DFT results

| Crystal | Space group | Case | Theory | Remark | Result | measured |
|---|---|---|---|---|---|---|
| RuAl | P4/mmm | on the lattice of RuNi | r2SCAN | - | mean density of states in a window of roughly ±0.2 eV centred on E_F 0.916 states/eV per atom; Fermi velocity averaged over the Fermi surface 5.488 10⁵ m/s | - |
| GeSi11 | C2 | - | r2SCAN | doubtful | conduction-band effective mass 0.28 m₀ | - |
| HfZrSnO6 | P3m1 | - | MACE-MPA-0 (machine-learned potential) | without LO-TO splitting | ω_max(Γ) 600 1/cm | - |
| M'-yttrium tantalate | - | started as P2/c | PBEsol | - | formation energy from the elements -3.4 eV atom⁻¹ | formation enthalpy -2067 kJ/mol (M' monoclinic, powder, 298 K, oxide melt solution calorimetry with literature oxide enthalpies) |